formula  space group  case  theory  result  lab value
Au4BaRb2  Immm  (001)-oriented surface  r²SCAN  surface energy γ 0.1 J/m2  -
wollastonite-1A (CaSiO3)  -  (001)-oriented surface  r²SCAN  surface energy γ 0.8 J/m2  -
WAuSbO6  C2/c  -  r2SCAN+U  total magnetic moment per atom 0.0 μ_B/atom  -
ZnAl2GeN4  Pmn21  -  r²SCAN  density 4.73 g/cm³; E_hull (compound itself excluded from the hull) -3 meV/atom; atomization energy per atom 4.94 eV/atom  -
Ge3Mo2O12  P2/m  (001)-oriented surface  r2SCAN+rVV10  ionization energy (IE) calculated with a semilocal XC functional 7.88 eV; CBM depth below vacuum (semi-local functional) 6.45 eV  -
V5NbC3  C2/m  -  r²SCAN  mean atomic volume 12 Å³ per atom  -
PbBaTe2  I41/amd  -  r2SCAN+rVV10  total magnetic moment per atom 0.0 μ_B/atom  -
ScLaSb  I4/mmm  -  r²SCAN  total magnetic moment per atom 0.6 μ_B/atom  -
Al2CaC2  P-3m1  -  r²SCAN  G 117 GPa; Young's modulus (Y) 271 GPa  -
Ga2SbAs  I-42d  -  r2SCAN+rVV10  B0 64 GPa  -
Fe3Pd2Au  C2/m  -  r²SCAN  mean atomic volume 14 Å³ per atom  -
PtZn2O4  P4122  -  derived from HSE06, and from the study of doping limits (r2SCAN, against HSE06's band edges)  separation of the n-type and p-type Fermi-level pinning energies 1.43 eV  -
Nb5Ba2HO9  P4/mmm  -  r²SCAN  density 6.83 g/cm³; atomization energy per atom 6.44 eV/atom; density of states at the Fermi level 0.165 per eV per atom  -
Ti9GeS16  C2/m  -  r²SCAN  B0 58 GPa  -
Al3CuSc2  R-3m  (10-11)-oriented surface  r²SCAN  surface energy γ 1.5 J/m2  -
CdAgLiSiS4  I-4  -  r2SCAN+rVV10  total magnetic moment per atom 0.0 μ_B/atom  -
Cu3Y3Sb4  I-43d  -  r²SCAN  density 7.14 g/cm³; E_hull (compound itself excluded from the hull) 9 meV/atom; atomization energy per atom 4.25 eV/atom  -
PtY  P63/mmc  -  PBEsol  total magnetic moment per atom 0.0 μ_B/atom  -
Al2GeO4F2  P42/mnm  -  HSE06  calculated electronic band gap 6.1 eV  -
TiTl4O4  I-4  (110)-oriented surface  r²SCAN  VBM depth below vacuum 5.1 eV  -
Mg2Ca6As2Te5  R-3m  neutral Te vacancy (V_Te)  r2SCAN+rVV10  change in net spin moment caused by a single vacancy 0.00 μB  -
Sn3Zn2CdN6  I-4  -  r2SCAN+rVV10  G 60 GPa; Young's modulus (Y) 158 GPa  -
Hf15CaC8N8  Pm  -  LDA  B0 268 GPa  -
Al3Fe2Mn  Pmmm  -  r²SCAN  ΔEf -0.2 eV/atom  -
Na7C18(BH4)3  P3m1  -  r2SCAN+rVV10  G 54 GPa; Young's modulus (Y) 132 GPa  -
Os2TaHf3N  Fd-3m  -  r²SCAN  G 126 GPa; Young's modulus (Y) 322 GPa  -
GeS2  I41/acd  -  HSE06  ΔEf -0.4 eV/atom  GeS2 (phase not stated): formation enthalpy = -125.4 kJ/mol (298 K)
Al4MgAs4Te  Cmc21  (010)-oriented surface  r2SCAN+rVV10  surface energy γ 0.7 J/m2  -
GeSi11C12  Pm  -  HSE06+D3  mean atomic volume 10 Å³ per atom  -
6H-GaAs  P63mc  -  r²SCAN  density 5.28 g/cm³; E_hull (compound itself excluded from the hull) -450 meV/atom; atomization energy per atom 3.31 eV/atom  GaAs (F-43m): density = 5.3 g/cm³ (298 K), cohesive energy = 3.34 eV per atom (with the zero-point energy taken out)
LaSiBO5 stillwellite  P31  (11-20)-oriented surface  r²SCAN  surface energy γ 0.9 J/m2  -
PtSiS  P213  -  a learned potential, on slabs that it relaxed and DFT didn't  Wulff-averaged surface energy from slabs optimized by a machine learning interatomic potential without DFT relaxation 1.76 J/m2; Wulff area fraction of the main facet family from slabs relaxed with a machine-learning potential but not with DFT 44 %; Wulff shape flatness (MLIP-relaxed slabs, no DFT relaxation) 1; equilibrium morphology elongation (slabs optimised with an ML potential, not with DFT) 1; sphericity of the equilibrium crystal shape from slabs relaxed with a machine-learning potential rather than DFT 0.95  -